monoclinic VMgCaN3 [Cc] / the RPA on formation and cohesion (on PBEsol's orbitals) / RPA formation energy: -1.04 eV/atom / RPA atomization energy per atom: 4.77 eV/atom
orthorhombic NiB [Cmcm] / the RPA on formation and cohesion (on PBEsol's orbitals) / RPA formation energy: -0.17 eV/atom; vs measured: formation enthalpy -46.4 kJ/mol (orthorhombic, 298 K)
orthorhombic Pd2Si [Pnma] / the RPA on formation and cohesion (on PBEsol's orbitals) / RPA formation energy: -0.69 eV/atom / RPA atomization energy per atom: 4.49 eV/atom; vs measured: Pd2Si (P-62m): formation enthalpy -0.828 eV/atom (298 K)
CrB-type SrSi / the RPA on formation and cohesion (on PBEsol's orbitals) / RPA formation energy: -0.50 eV/atom / RPA atomization energy per atom: 3.42 eV/atom; vs measured: formation enthalpy -103.4 kJ/mol (powder, 298 K, Knudsen effusion mass spectrometry and weight loss)
hexagonal LiNa2Sb [P63/mmc] / the RPA on formation and cohesion (on PBEsol's orbitals) / RPA formation energy: -0.61 eV/atom / RPA atomization energy per atom: 2.16 eV/atom
fluorite-type RhH2 / the RPA on formation and cohesion (on PBE's orbitals) / RPA formation energy: 0.14 eV/atom / RPA atomization energy per atom: 3.24 eV/atom
tetragonal HgZr2 [I4/mmm] / the RPA on formation and cohesion (on PBEsol's orbitals) (remark: from hcp Zr) / RPA formation energy: -0.23 eV/atom
WC-type VN / the RPA on formation and cohesion (on r²SCAN's orbitals) / RPA formation energy: -1.18 eV/atom; vs measured: VN (Fm-3m): formation enthalpy -217.2 kJ/mol, or -1.126 eV/atom (298 K)
hexagonal LaCaKH6 [P-6] / the RPA on formation and cohesion (on PBE's orbitals) / RPA formation energy: -0.53 eV/atom
L12 Ga3Sc / the RPA on formation and cohesion (on PBEsol's orbitals) / RPA formation energy: -0.50 eV/atom / RPA atomization energy per atom: 3.40 eV/atom
cubic SnPd2Y [Fm-3m] / the RPA on formation and cohesion (on PBEsol's orbitals) (remark: from white Sn) / RPA formation energy: -0.96 eV/atom
triclinic ZrCaGeO5 [P-1] / the RPA on formation and cohesion (on PBEsol's orbitals) (remark: from hcp Zr) / RPA formation energy: -2.94 eV/atom
Ti2GaAl [P4/mmm] / the RPA on formation and cohesion (on PBEsol's orbitals) (remark: from hcp Ti) / RPA formation energy: -0.46 eV/atom
tetragonal AlPO4 [I-4] / the RPA on formation and cohesion (on PBEsol's orbitals) / RPA formation energy: -2.80 eV/atom / RPA atomization energy per atom: 5.50 eV/atom; vs measured: AlPO4 (phase not stated): formation enthalpy -1733.8 kJ/mol (single crystal, 298 K)
ScPtSi [Pnma] / the RPA on formation and cohesion (on PBEsol's orbitals) / RPA formation energy: -1.20 eV/atom
PdGa [P213] / the RPA on formation and cohesion (on PBEsol's orbitals) / RPA formation energy: -0.73 eV/atom / RPA atomization energy per atom: 3.82 eV/atom; vs measured: formation enthalpy -143 kJ/mol (give or take 0.024, by high-temperature direct synthesis calorimetry)
hexagonal SnNiLi [P63/mmc] / the RPA on formation and cohesion (on PBEsol's orbitals) (remark: from white Sn) / RPA formation energy: -0.36 eV/atom
tetragonal Al2TiSi [I4/mmm] / the RPA on formation and cohesion (on PBEsol's orbitals) (remark: from hcp Ti) / RPA formation energy: -0.37 eV/atom
hexagonal GaNi2 [P63/mmc] / the RPA on formation and cohesion (on PBEsol's orbitals) / RPA formation energy: -0.32 eV/atom
FeSi-type AlPt / the RPA on formation and cohesion (on PBEsol's orbitals) / RPA formation energy: -1.09 eV/atom; vs measured: formation enthalpy -199.9 kJ/mol (quoted from the de Boer and Pretorius compilations)
hexagonal InPt [P63/mmc] / the RPA on formation and cohesion (on PBEsol's orbitals) (remark: from fcc In) / RPA formation energy: -0.55 eV/atom
hexagonal AlCsF4 [P-62m] / the RPA on formation and cohesion (on PBEsol's orbitals) / RPA formation energy: -3.57 eV/atom / RPA atomization energy per atom: 4.61 eV/atom
spodumene (AlLiSi2O6) / the RPA on formation and cohesion (on PBEsol's orbitals) / RPA formation energy: -3.03 eV/atom / RPA atomization energy per atom: 5.80 eV/atom; vs measured: formation enthalpy -3055 kJ/mol (α-spodumene)
rhombohedral Be4Rh3 [R-3] / the RPA on formation and cohesion (on PBEsol's orbitals) / RPA formation energy: -0.63 eV/atom / RPA atomization energy per atom: 4.77 eV/atom